First-principles data

We ran GGA-PBEsol on Sn substituting for Ga (site 2 of 2) in Ga4AlAs5 [Cm] (1 in 12) and found that its calculated maximum gap around the Fermi energy is 0.416 eV and its calculated energy gap between occupied and unoccupied states is 0.000 eV. In experiments on Al0.2Ga0.8As (alloy, F-43m), the band gap is 1.7 eV (film, host layers of quantum well solar cell).
When antimony at the phosphorus position (SbP) (site 3 of 3) in rhombohedral Al4NP3 [R3m] (1/12 substitution) is calculated with DD-r2SCANH, the calculated maximum gap around the Fermi energy is 0.735 eV and the calculated energy gap between occupied and unoccupied states is 0.735 eV.
We ran HSE on bismuth at the cadmium position (BiCd) (next to 3 S and 1 Se) in triclinic ordered Mg0.25Cd0.75S0.75Se0.25 [P1] (1/12 substitution) and found that its calculated maximum gap around the Fermi energy is 1.439 eV, its calculated energy gap between occupied and unoccupied states is 0.720 eV, its net spin magnetization integrated over the cell is 1 μB and its largest single-site spin moment (m_max) is 0.308 μB.
When silicon at the tin position (SiSn) in 1T-Se2Sn [P-3m1] (1/9 substitution) is calculated with r2SCAN50, the calculated maximum gap around the Fermi energy is 3.281 eV and the calculated energy gap between occupied and unoccupied states is 3.281 eV. When undoped Se2Sn (P-3m1) is measured, the band gap is 1.03 eV.
We ran r²SCAN on sulfur at the tellurium position (STe) (site 2 of 3) in monoclinic ordered ZnSe0.5Te0.5 [Cm] (1/9 substitution) and found that its calculated maximum gap around the Fermi energy is 1.388 eV and its calculated energy gap between occupied and unoccupied states is 1.388 eV. When undoped ZnSe0.5Te0.5 (alloy, F-43m) is measured, the band gap is 2.12 eV.
We ran DFT-LDA on monoclinic Cu5GeP14Si10 [Cm] and found that its calculated maximum gap around the Fermi energy is 0.261 eV and its calculated energy gap between occupied and unoccupied states is 0.000 eV.
We ran r²SCAN on Mg substituting for Bi in Bi2OS2 [Ibam] (1 in 12) and found that its calculated maximum gap around the Fermi energy is 1.580 eV and its calculated energy gap between occupied and unoccupied states is 0.000 eV. In experiments on Bi2OS2 (P4/nmm), the optical gap is 0.99 eV (from a Tauc plot that assumes a direct transition, at an unstated temperature, by diffuse reflectance, on a powder).
We ran GGA-PBEsol on a neutral iodine self-interstitial (I_i) in rhombohedral I12NiSc7 [R-3] (periodic cell with 40 atoms) and found that its calculated maximum gap around the Fermi energy is 0.214 eV and its calculated energy gap between occupied and unoccupied states is 0.000 eV.
When chlorine at the sulfur position (ClS) (site 1 of 4) in monoclinic Cr5CsS8 [C2/m] (12.5% Cl-doped) is calculated with HSE (remark: not the ground state), the calculated maximum gap around the Fermi energy is 0.656 eV, the calculated energy gap between occupied and unoccupied states is 0.000 eV, the net spin magnetization integrated over the cell is 16 μB and the largest single-site spin moment (m_max) is 3.465 μB.
When N substituting for Se (next to 1 Sb and 2 Y) in K2YSbSe4 [P2/m] (1 in 16) is calculated with LAK (remark: doubtful: the cells may differ in a second way, such as a distortion that only some of them made, so their differences needn't come from the stated change), the calculated maximum gap around the Fermi energy is 1.906 eV.
We ran HSE on S substituting for O in AcOH [R-3m] (1 in 8) and found that its calculated maximum gap around the Fermi energy is 3.946 eV and its calculated energy gap between occupied and unoccupied states is 3.946 eV.
When a neutral N vacancy (site 1 of 5) in In4GaN5 [R3m] (30-atom cell) is calculated with r²SCAN, the calculated maximum gap around the Fermi energy is 0.633 eV and the calculated energy gap between occupied and unoccupied states is 0.000 eV. Experiment gives Ga0.2In0.8N (alloy, P63mc) a band gap of 0.98 eV (film, 10 K, photoluminescence).
We ran HSE on boron at the silicon position (BSi) (site 1 of 3) in tetragonal ordered Sn0.4Si0.6 [I-4m2] (8.33% B-doped) and found that its calculated maximum gap around the Fermi energy is 0.289 eV and its calculated energy gap between occupied and unoccupied states is 0.000 eV.
When aluminum at the indium position (AlIn) (site 5 of 5) in trigonal ordered In0.625Ga0.375Te0.125Se0.875 [P3m1] (1/15 substitution) is calculated with HSE06+D3(BJ), the calculated maximum gap around the Fermi energy is 0.640 eV and the calculated energy gap between occupied and unoccupied states is 0.640 eV.
When yttrium at the lanthanum position (YLa) (site 2 of 3) in rhombohedral La2O3 [R-3] (1/12 substitution) is calculated with r²SCAN, the calculated maximum gap around the Fermi energy is 4.104 eV and the calculated energy gap between occupied and unoccupied states is 4.104 eV. In the lab, undoped La2O3 (P-3m1) shows a band gap of 5.7 eV.
We ran HSE on calcium at the lanthanum position (CaLa) in orthorhombic BaCuLaSe3 [Pnma] (1/8 substitution) and found that its calculated maximum gap around the Fermi energy is 1.946 eV and its calculated energy gap between occupied and unoccupied states is 0.000 eV.